Calculated properties

formula; symmetry; case; measured; functional; remark; result
bcc Mg; -; -; -; DFT (PBEsol); -; "DOS within ~0.2 eV of E_F 0.436 states/eV per atom; average v_F 11.38 10⁵ m/s"
WN; #194; -; WN (P-6m2): volume 10.23 Å³/atom (diffraction); DFT (PBEsol); -; mean atomic volume 10.0 Å^3/atom
PtNi₃SiGe₃; #6; -1.6% biaxial strain in the (001) plane; -; DFT (PBEsol); -; "a-axis length 5.286 Å; length of lattice vector b 3.424 Å; unit-cell edge length c 5.932 Å; density ρ 9.547 g/cm3; mean nearest-neighbor separation 2.336 Å; minimum first-shell coordination distance d_min of Ge 2.291 Å"
AgV₂F₇; #15; -; -; PBE+U; -; maximum spin magnetic moment on a single atom 1.910 μ_B
Cu2InAlO4; C2/m; -; -; DFT-LDA; -; mean atomic volume 11.5 Å^3/atom
CdSbBiS; #129; at 3 GPa; -; LAK; -; DOS within ~0.2 eV of E_F 0.106 states/eV per atom
ScGaO3; R3c; -; -; DFT (PBEsol); -; "a-axis length 5.174 Å; unit-cell edge length c 13.73 Å; density ρ 5.090 g/cm3; mean nearest-neighbor separation 1.960 Å"
Eu4Ir7Rh3B4; R-3m; -; -; PBE+U; -; mean atomic volume 15.8 Å^3/atom
ScVAlC; #187; -3% uniaxial strain along [11-20], other dimensions held; -; DFT (PBEsol); -; "DOS within ~0.2 eV of E_F 0.514 states/eV per atom; energy difference ΔE with respect to the unstrained lattice 10.50 meV atom⁻¹; applied uniaxial stress (σ > 0 for tension) -8.142 GPa"
HfCrN2; P-6m2; -; -; PET-OMat-S (machine-learned potential); -; "arithmetic mean of the Voigt and Reuss shear moduli 153.4 GPa; Hill-averaged Young's modulus 390.7 GPa; single-crystal elastic constant C11 427.8 GPa; single-crystal elastic constant C12 161.4 GPa; single-crystal elastic constant C13 192.8 GPa; single-crystal elastic constant C33 720.0 GPa"
1T-WS₂; -; -; WS2 (P63/mmc): bulk modulus 61 GPa; DFT-LDA; -; incompressibility 68 GPa
Sr₄MoCr₃O₁₂; #123; -; -; PBE+U; -; magnetic moment 0.10 μB per atom
RuTe₂; #205; -; volume 21.75 Å³/atom (diffraction); DFT-LDA; -; mean atomic volume 21.9 Å^3/atom
SnSiO₄; #113; -; -; DFT (PBE); -; "arithmetic mean of the Voigt and Reuss shear moduli 121.7 GPa; Hill-averaged Young's modulus 304.7 GPa; single-crystal elastic constant C11 267.4 GPa; single-crystal elastic constant C12 136.7 GPa; single-crystal elastic constant C13 148.0 GPa"
AlP₃N₄; #25; -; -; r2SCAN meta-GGA; -; calculated band gap E_g 0.00 eV
Cs2RbCo2F9; P63/mmc; -; -; PBE+U; -; E_form -2.64 eV/atom
Sc₂GaN₃; #164; on the lattice of Sc2InN3; -; SevenNet-l3i5 (machine-learned potential); -; incompressibility 140 GPa
As2CO5; Imm2; -; -; PBE+D3(BJ); -; "density ρ 4.318 g/cm3; mean nearest-neighbor separation 1.635 Å; a-axis length 3.113 Å; length of lattice vector b 4.509 Å; unit-cell edge length c 13.25 Å; average first-shell bond length around the As site 2.198 Å"
tetragonal WO₃; #130; +3.6% biaxial strain in the (001) plane; -; MACE-MPA-0 (machine-learned potential); doubtful; "energy difference ΔE with respect to the unstrained lattice 44.15 meV atom⁻¹; mean in-plane stress (negative in compression) 14.70 GPa"
B2NP; P3m1; -; -; MACE-MPA-0 (machine-learned potential); -; "single-crystal elastic constant C44 87.11 GPa; Poisson's ratio (Voigt–Reuss–Hill average) 0.290; estimated Vickers hardness (empirical correlation) 13.83 GPa; polycrystalline longitudinal elastic wave velocity v_l 10.07 km s⁻¹; polycrystalline transverse sound velocity 5.480 km s⁻¹; elastic Debye temperature θ_D 872.9 K"
RbBr; #194; -; RbBr (Fm-3m): highest zone-centre phonon 88 cm⁻¹ (film, far-infrared transmission); DFT (PBEsol); without LO-TO splitting; highest optical phonon frequency at Γ 94 cm^-1
Sr₂TiIrO₆; #87; -; -; r2SCAN meta-GGA; -; mean atomic volume 12.2 Å^3/atom
Sn₂SiC; #160; -; -; DFT-LDA; -; mean atomic volume 20.5 Å^3/atom
B2 CoAl; -; -1% biaxial strain in the (001) plane; -; DFT (PBEsol); -; mean atomic volume 11.2 Å^3/atom